Calculated properties

orthorhombic copper germanium selenide(100) surface, 10.1-Å-thick slab
functional: DFT (PBE)
work function Φ: 4.96 eV

Ti$_2$AuCu(110) surface (P4mm), 4.5-Å-thick slab
functional: DFT (PBEsol)
work function Φ: 4.35 eV

MnFeNi(110) surface (I4mm), 3.5-Å-thick slab
functional: DFT (PBE)
remark: not the ground state
work function Φ: 4.39 eV

TiNbSi$_4$(010) surface (Amm2), 5.3-Å-thick slab
functional: DFT (PBE)
work function Φ: 4.64 eV

NbReSi (P-62m), (10-10) surface, 11.9 Å film
functional: r2SCAN meta-GGA
work function Φ: 4.53 eV

Cu$_2$Al$_3$(101) surface (I4/mmm), 8.2-Å-thick slab
functional: DFT (PBEsol)
work function Φ: 4.41 eV

rhombohedral graphite (carbon), two-dimensional crystal, 2-layer-thick film
functional: r²SCAN+rVV10
remark: doubtful
work function Φ: 4.32 eV
measured: C (graphene, P63/mmc): work function = 4.6 eV (monolayer)

TaW$_2$Si$_6$(100) surface (C2/m), 4.0-Å-thick slab
functional: DFT (PBEsol)
work function Φ: 4.71 eV